Simulation summary

formula & space group & system & experimental value & method & remark & result \\
\hline
Zn2STe & P3m1 & - & - & GGA-PBEsol & - & lattice parameter a 4.038 Å; lattice constant c 6.646 Å; density 5.139 g/cc; nearest-neighbor distance averaged over all atoms 2.402 Å \\
BeCd5Te6 & No. 146 & - & - & HSE & - & computed band-gap energy 1.8 eV \\
CdMgZnSSe2 & No. 9 & uniaxial [010] strain of +1.5% & - & GGA-PBEsol & - & static dielectric constant ε_0 9 \\
VNb4 & No. 166 & - & - & HSE & - & computed band-gap energy 0.0 eV \\
CuSO4 & No. 82 & in the unit cell of AgSO4 & unstrained CuSO4 (Pnma): highest zone-centre phonon 1195 cm⁻¹ (powder, Raman) & r²SCAN & doubtful: the cells may be in different spin or electronic states, so their differences needn't come from the stated change; without LO-TO splitting & highest optical phonon frequency at Γ 1049 cm^-1 \\
LaPt4Pd & No. 216 & - & - & HSE & - & electronic DOS in a window of about ±0.2 eV centered on the Fermi energy 0.369 states/eV per atom; G_H 69.62 GPa; isotropic Young's modulus in the Voigt–Reuss–Hill (VRH) scheme 184.6 GPa; C11 255.1 GPa; C12 136.6 GPa; C44 77.57 GPa \\
BaSrSeTe & R3m & - & - & HISS & - & computed band-gap energy 2.7 eV \\
SiGe & No. 44 & -0.8% (001) biaxial strain & - & PET-OMat-S (machine-learned potential) & - & atomic volume 23 Å^3/atom \\